Q: What does HSE06 give for the Ti₂Pt₃Zn (100) surface in C2/m (8.2 Å thick)?
A: The calculated bandgap energy is 0.00 eV.

Q: What does LDA give for the RbKCdO₂ (100) surface in I4mm (8.0 Å thick)?
A: The calculated bandgap energy is 1.39 eV.

Task: estimate the HSEsol+SOC result for Ba₅ZnCd₅ in Amm2.
Answer: calculated bandgap energy 0.00 eV

Task: estimate the rMS-RPBEl result for Mo₄Pd₅Pt₃ in C2.
Answer: calculated bandgap energy 0.00 eV

Task: estimate the HSE06 result for the Hf₃RhAu₂Al₃ (10-10) surface in P-62m (17.3 Å thick).
Answer: calculated bandgap energy 0.00 eV

Task: estimate the HISS result for Li2PtH6 in Fm-3m.
Answer: calculated bandgap energy 4.38 eV

Task: estimate the HSE03 result for VCu₃Ru₅ in Imm2.
Answer: calculated bandgap energy 0.00 eV

Task: estimate the HSE06 result for Sr₂Mg₂SiSn in P2₁/m.
Answer: calculated bandgap energy 0.00 eV

Task: estimate the HSE12s result for the Pb₃S₂Se (010) surface in P2₁/m (8.4 Å thick).
Answer: calculated bandgap energy 1.92 eV

Task: estimate the MGGAC result for Ca₂InGaP₂ in P4mm.
Answer: calculated bandgap energy 0.00 eV

Task: estimate the SCAN0 result for Sr₂TeSeV₄O₁₆ in C2/m.
Answer: calculated bandgap energy 3.27 eV

Q: What does RS-DDH give for KAlSe₂ in C2/c?
A: The calculated bandgap energy is 4.36 eV.

Task: estimate the GW (G₀W₀@HSE06) result for In₂TeSe in P-3m1.
Answer: calculated bandgap energy 1.20 eV

Q: What does HSE06 give for the NbRh (010) surface in P2₁/m (9.1 Å thick)?
A: The calculated bandgap energy is 0.00 eV.
In experiments on bulk NbRh (phase not stated), the band gap is 0 eV (a metal, no gap).

Task: estimate the r2SCAN+SOC result for La₂PdAl₂ in C2/m.
Answer: calculated bandgap energy 0.00 eV

Task: estimate the r2SCAN result for the (101) surface of Fe4Pt5Ni4 in I4/m (3.4 Å film).
Answer: calculated bandgap energy 0.00 eV

Q: What does r2SCANh give for cubic perovskite BZO?
A: The calculated bandgap energy is 4.57 eV.
When it is measured, the band gap is 5.0 eV (perovskite, powder, optical spectroscopy).

Task: estimate the PBEsol result for the (11-20) surface of MgZn4S4Te in R3m (3.9 Å film).
Answer: calculated bandgap energy 2.86 eV

Q: What does HISS give for the Fe₆Ga (0001) surface in R-3m (17.1 Å thick)?
A: The calculated bandgap energy is 0.00 eV.

Task: estimate the HSE06 result for the TiV₂C₂ (11-20) surface in R-3m (8.8 Å thick).
Answer: calculated bandgap energy 0.00 eV

Q: What does HSE06 give for SrCa₃Y₂O₆ in Cm?
A: The calculated bandgap energy is 0.00 eV.

Q: What does HSE12s give for the BaIrO₅ (010) surface in P-1 (11.6 Å thick) (remark: doubtful)?
A: The calculated bandgap energy is 0.36 eV.

Task: estimate the vdW-DF2 result for a freestanding sheet of Sc₂CF₂ in R-3m (3L).
Answer: calculated bandgap energy 1.08 eV

Task: estimate the r2SCAN+D4 result for the AgBi₂S₃F (010) surface in P2₁/m (5.9 Å thick).
Answer: calculated bandgap energy 1.12 eV

Q: What does r2SCAN give for Sc₄AgZn₂Al in R-3m?
A: The calculated bandgap energy is 0.00 eV.

Task: estimate the HSE06 result for the In₄GaPAs₄ (010) surface in Cm (6.3 Å thick).
Answer: calculated bandgap energy 1.02 eV

Q: What does HSE06 give for Hf₂TaAg in Ama2?
A: The calculated bandgap energy is 0.00 eV.

Task: estimate the rVV10 result for a sheet of Sb6Se2Te7 in Cm (2 layers).
Answer: calculated bandgap energy 0.33 eV

Task: estimate the HSE06 result for Mg5STe4 in I-4m2.
Answer: calculated bandgap energy 3.03 eV

Task: estimate the PBEsol result for the Fe₃Co₂ (101) surface in P4/mmm (11.0 Å thick).
Answer: calculated bandgap energy 0.00 eV

Q: What does HISS give for the Sr₂Pt₂Sn (100) surface in C2/c (9.8 Å thick)?
A: The calculated bandgap energy is 0.00 eV.

Q: What does HSE03 give for the Y₃Cu₂Zn₄ (001) surface in C2/m (7.6 Å thick)?
A: The calculated bandgap energy is 0.00 eV.